Computed values

Formula	Symmetry	Case	Method	Remark	Result	expt.
AlP2N3	C2/m	-1% biaxial strain in the (001) plane	vdW-DF-C09	-	calculated energy band gap 0.00 eV	-
Mn2Fe4CdSn	R-3m	-	PBE	-	ρ 8.398 g/cm³; nearest-neighbor distance averaged over all atoms 2.610 Å; a-axis length 4.280 Å; unit-cell edge length c 21.10 Å; mean distance d_avg of the 8 nearest atoms from the Sn site 2.636 Å	-
CdSSeZn	#26	+2.4% uniaxial strain along [010], other dimensions held	PBEsol	-	min. optical phonon freq. at Γ (imag. as negative) 37.02 cm^-1	-
H4PbSr	#129	-	PET-MAD-S 1.6+D3(BJ) (machine-learned potential)	without LO-TO splitting	highest optical phonon frequency at Γ 1212 cm^-1	-
Co4MoW	#187	-	PBEsol	-	cell volume per atom 11.6 Å³ per atom	-
HfN5V4	#87	-	LAK	-	DOS within ~0.2 eV of EF 0.503 states/eV per atom	-
F6Hg2Sn	#162	-	SevenNet-0 (machine-learned potential)	-	Hill-averaged shear modulus GH 9.18 GPa; modulus of elasticity (Hill average) 23.93 GPa; C11 30.91 GPa; C12 17.44 GPa; C13 16.18 GPa; C33 23.44 GPa	-
BaBiNaO6Zr	#216	-	PBEsol	-	cell volume per atom 14.4 Å³ per atom	-
IrMn2Ni	#12	-	SevenNet-0 (machine-learned potential)	-	cell volume per atom 11.6 Å³ per atom	-
Sr2NbTiO6	I4/m	-	r²SCAN	doubtful: it includes the strain energy of another functional's geometry	ΔHf -3.27 eV atom⁻¹	-
MoNbO5	#38	-	HSEsol	-	calculated energy band gap 0.00 eV	-
BaO3Ti	#38	-	PBEsol	-	cell volume per atom 12.8 Å³ per atom	volume 12.85 Å³/atom (diffraction)
La3N5Sc2	#12	+1.5% biaxial strain in the (001) plane	PBEsol	-	strain-induced change in total energy 5.773 meV atom⁻¹; average in-plane stress (tensile positive) 4.072 GPa	-
Ge3PbS4	#6	-	PBEsol	-	hole eff. mass (directional harmonic avg.) 1.740 mₑ	-
Sc4Fe2InAl	Pmmm	-	PW91	-	calculated energy band gap 0.00 eV	-
cubic InP	#216	-2% biaxial strain in the (001) plane	PBEsol	-	min. optical phonon freq. at Γ (imag. as negative) 303.3 cm^-1	-